Computed values

Task: estimate the r2SCAN result for trigonal ordered Sn0.125Si0.875C in No. 156 (+2.4% (0001) biaxial strain).
Answer: lattice parameter a 3.214 Å, cell length c 20.54 Å, density ρ 3.718 g/cm3, average nearest-neighbour interatomic distance 1.901 Å, shortest bond length from C to its first coordination sphere 1.846 Å and d_max from C to its first coordination shell 2.062 Å

Q: What does PBE give for HfTi3O8 in C2/m (+1.2% biaxial strain in the (001) plane)?
A: The average volume per atom is 11.3 Å³ per atom.

Q: What does PBE give for hexagonal K2NCl in No. 187?
A: The heat of formation is -0.88 eV/atom.

Q: What does PET-OMat-S (machine-learned potential) give for tetragonal BaSrMo2O6 in No. 123?
A: The average volume per atom is 13.8 Å³ per atom.

Q: What does PBE give for tetragonal ordered ZnS0.5Se0.5 in No. 115 (+0.5% (001) biaxial strain)?
A: The calculated smallest valence-to-conduction band gap at the same k-point is 1.471 eV.

Task: estimate the PBE result for InGa2P2Sb in Imm2 (remark: doubtful).
Answer: DOS within ~0.2 eV of E_F 0.019 states/eV per atom

Task: estimate the rev-vdW-DF2 result for orthorhombic W3O5Se4 in No. 38 (at the lattice parameters of W3O5S4).
Answer: average nearest-neighbour interatomic distance 2.027 Å and average distance from the Se site to the atoms in its nearest-neighbour shell 2.400 Å

Q: What does LDA give for TaMo3S5Se3 in P3m1 (+3% biaxial strain in the (0001) plane, other dimensions held) (remark: doubtful)?
A: The max. atomic spin moment m_s is 0.011 μB.

Q: What does PBEsol give for hexagonal LaZn3Si2 in No. 191 (starting from the P6/mmm structure)?
A: The heat of formation is -0.22 eV/atom.

Q: What does PBEsol give for Ge2SiN4 in Pm?
A: The average volume per atom is 11.7 Å³ per atom.

Q: What does PBE give for RuCoIrSi6 in I4mm (remark: doubtful: it includes the strain energy of another functional's geometry)?
A: The heat of formation is -0.39 eV/atom.

Task: estimate the GW (G0W0 from PBE) result for tetragonal ordered Sc0.75Ga0.25N in No. 123.
Answer: calculated energy gap 1.20 eV

Task: estimate the PBE result for monoclinic KAu3S2 in No. 12 (+2.25% [001] uniaxial strain, lateral dimensions fixed) (remark: doubtful: it relaxed to a cell whose proportions differ from the given one's by over 8%).
Answer: directional harmonic mean hole mass ⟨1/m_h*⟩⁻¹ 2.148 m0, strain-induced change in total energy 0.912 meV per atom and uniaxial stress σ (positive in tension) 0.496 GPa

Q: What does PET-OMAD-S (machine-learned potential) give for PdAl2 in Fm-3m?
A: The average volume per atom is 17.0 Å³ per atom.

Q: What does PBEsol give for L12 CuAu3?
A: The G_VRH is 35.98 GPa, the isotropic Young's modulus in the Voigt–Reuss–Hill (VRH) scheme is 101.0 GPa, the C11 is 203.2 GPa, the C12 is 158.6 GPa, the C44 is 49.53 GPa and the Voigt-Reuss-Hill Poisson ratio ν_VRH is 0.403.

Q: What does PET-OMat-S+D3(BJ) (machine-learned potential) give for 3R-molybdenum disulfide (at p = 1 GPa) (remark: without LO-TO splitting)?
A: The highest optical phonon frequency at Γ is 453 cm-1.
When MoS2 (P63/mmc) at ambient pressure is measured, the highest zone-centre phonon is 470 cm⁻¹ (300 K, infrared reflectivity).

Q: What does TPSS give for a sheet of BiSbTe3 (+0.75% uniaxial strain in its plane, at right angles to a shortest lattice vector)?
A: The IP is 5.18 eV.

Task: estimate the PBEsol result for cubic ordered Ta0.5Nb0.5Mo2 in No. 216.
Answer: heat of formation 0.08 eV/atom

Task: estimate the PBEsol result for a two-dimensional (2D) nanosheet of niobium diselenide (in-plane strain: +1.2%, biaxial) (remark: without LO-TO splitting).
Answer: highest optical phonon frequency at Γ 286 cm-1

Q: What does PBEsol give for rhombohedral Si3C in No. 160 (under uniaxial strain of -1% in the [0001] direction) (remark: doubtful: the k-mesh, or the interpolation on it, may be too coarse)?
A: The lattice parameter a is 3.313 Å, the density ρ is 2.823 g/cm3, the average nearest-neighbour interatomic distance is 2.009 Å, the shortest bond length from C to its first coordination sphere is 1.899 Å and the d_max from C to its first coordination shell is 1.988 Å.

Task: estimate the revTPSS result for orthorhombic Cd3CTe in No. 47 (at p = 2 GPa).
Answer: calculated energy gap 0.00 eV

Task: estimate the PBEsol result for orthorhombic MnFeNi2 in No. 47 (+2% (001) biaxial strain).
Answer: d_max from Mn to its first coordination shell 2.532 Å and (001) out-of-plane strain -1.071 %

Task: estimate the LDA result for cubic MgZnPt6O8 in No. 200 (remark: doubtful: it includes the strain energy of another functional's geometry).
Answer: heat of formation -0.85 eV/atom

Task: estimate the PET-OMat-S (machine-learned potential) result for TiMoN2 in P-3m1.
Answer: G_VRH 182.2 GPa, isotropic Young's modulus in the Voigt–Reuss–Hill (VRH) scheme 454.2 GPa, C11 478.8 GPa, C12 153.5 GPa, C13 210.0 GPa and C33 624.3 GPa

Q: What does rev-vdW-DF2 give for monoclinic YScN2 in No. 12 (remark: doubtful: it includes the strain energy of another functional's geometry)?
A: The ΔE relative to the Cm configuration is -3.248 meV per atom.

Task: estimate the MACE-MPA-0 (machine-learned potential) result for hexagonal WMo2N3 in No. 187.
Answer: G_VRH 216.0 GPa, isotropic Young's modulus in the Voigt–Reuss–Hill (VRH) scheme 556.6 GPa, C11 707.1 GPa, C12 326.9 GPa, C13 245.6 GPa and C33 897.3 GPa

Task: estimate the PBEsol result for WC-type niobium nitride (under uniaxial strain of +2% in the [0001] direction).
Answer: avg. transverse strain ε_T -0.342 %

Task: estimate the PBE result for a two-dimensional (2D) nanosheet of SnZnS2 (remark: doubtful).
Answer: EA 4.60 eV

Task: estimate the revPBE result for perovskite calcium manganite in No. 62 (remark: not the ground state).
Answer: max. atomic spin moment m_s 2.764 μB
When CaMnO3 (Pnma) is measured, the ordered moment is 2.6 μB (for Mn).

Q: What does PBE give for Cs2MnSnTe4 in Fddd (+1.2% uniaxial strain along [010])?
A: The d_max from Cs to its first coordination shell is 4.212 Å and the avg. transverse strain ε_T is -0.297 %.

Q: What does revTPSS give for orthorhombic ordered Hf0.25Zr0.75O2 in No. 65 (remark: doubtful: it includes the strain energy of another functional's geometry)?
A: The heat of formation is -3.44 eV/atom.

Task: estimate the PBEsol result for trigonal Sr3HfTi2O9 in No. 164 (+1.5% (0001) biaxial strain).
Answer: lowest zone-center optical phonon frequency (negative if imaginary) -39.64 cm-1, average high-frequency dielectric constant 5.606, direction-averaged n(0) 2.368 and signed birefringence (n_ε − n_ω) -0.028